Simulation summary

- Mn2InP2 (Cmmm, no. 65): BEEF-vdW (remark: not the ground state) magnetic moment 0.8 μ_B/atom
- HfV2S4Se2 (P-3m1, no. 164): DFT (r2SCAN) magnetic moment 0.2 μ_B/atom
- LiRuF6 (P312, no. 149): BLYP magnetic moment 0.4 μ_B/atom
- KLa2FeO6 (R-3): r2SCAN+rVV10 magnetic moment 0.3 μ_B/atom
- LaCoNiAs2 (I-4m2, no. 119), uniaxial [001] strain of -2%: DFT (r2SCAN) (remark: doubtful: it relaxed to a cell whose proportions differ from the given one's by over 8%) magnetic moment 0.4 μ_B/atom
- MnCo2AuN (P4/mmm): DFT (r2SCAN) magnetic moment 1.4 μ_B/atom
- Sr2FeO3 (Immm): r2SCAN+SOC magnetic moment 0.5 μ_B/atom
- CuNiGe3O8 (Cm, no. 8), biaxial ε∥ = -1.5%, (100) plane: hybrid DFT (HSE06) (remark: doubtful: two programs disagree under PBEsol) magnetic moment 0.2 μ_B/atom
- FeCoNi2 (P4/mmm, no. 123), biaxial ε∥ = +2%, (001) plane: DFT (PBEsol) magnetic moment 1.4 μ_B/atom
- FeRh2In (R-3m, no. 166), biaxial ε∥ = -1%, (0001) plane: mBEEF (remark: not the ground state) magnetic moment 0.0 μ_B/atom
- TiNb3S8 (R3m, no. 160): r2SCAN+D3(BJ) magnetic moment 0.3 μ_B/atom
- TiAg (Pmma, no. 51), biaxial ε∥ = +2.4%, (010) plane: DFT (LDA) magnetic moment 0.0 μ_B/atom
- rock-salt chromium monocarbide, biaxial ε∥ = +0.8%, (110) plane: hybrid DFT (HSE06) magnetic moment 1.0 μ_B/atom
- Sc3Co2Zn (P4/mmm): DFT (PBEsol) magnetic moment 0.0 μ_B/atom
- Ba2FeO3 (Immm, no. 71): DFT (r2SCAN) magnetic moment 0.7 μ_B/atom
- FePtCu2 (P4mm): DFT (r2SCAN) magnetic moment 0.8 μ_B/atom
- L12 PtNi3 (Pm-3m), +2% biaxial strain in the (110) plane: HSEsol (remark: doubtful: the cells may be in different spin or electronic states, so their differences needn't come from the stated change) magnetic moment 0.8 μ_B/atom [observed: unstrained PtNi3 (Cu3Au type (L1_2), ordered, Pm-3m): saturation moment per atom 0.38 μB (annealed, ordered; extrapolated to 0 K)]
- cobaltous oxide (CoO) (R3m, no. 160): TM magnetic moment 0.0 μ_B/atom
- SrTiF5 (C2/c, no. 15), under an applied pressure of 3 GPa: DFT (PBEsol) magnetic moment 0.1 μ_B/atom
- Fe2Al3 (P-3m1): SCAN magnetic moment 0.0 μ_B/atom
- CaLaCeZn (I4/mmm, no. 139): hybrid DFT (HSE06) (remark: doubtful: it relaxed to a cell whose proportions differ from the given one's by over 8%) magnetic moment 0.3 μ_B/atom
- Fe6Co4NiPd (C2/m, no. 12): DFT (r2SCAN) (remark: doubtful: it relaxed to a cell whose proportions differ from the given one's by over 8%) magnetic moment 2.2 μ_B/atom
- cubic perovskite SrFeO3 (Pm-3m): rVV10+U magnetic moment 0.8 μ_B/atom [observed: saturation moment per atom 0.7 μB (in a saturating field, 4 K, pulsed-field magnetization along [111])]
- Ba3Fe2PbSe9 (P-3m1, no. 164): DFT (LDA) magnetic moment 0.4 μ_B/atom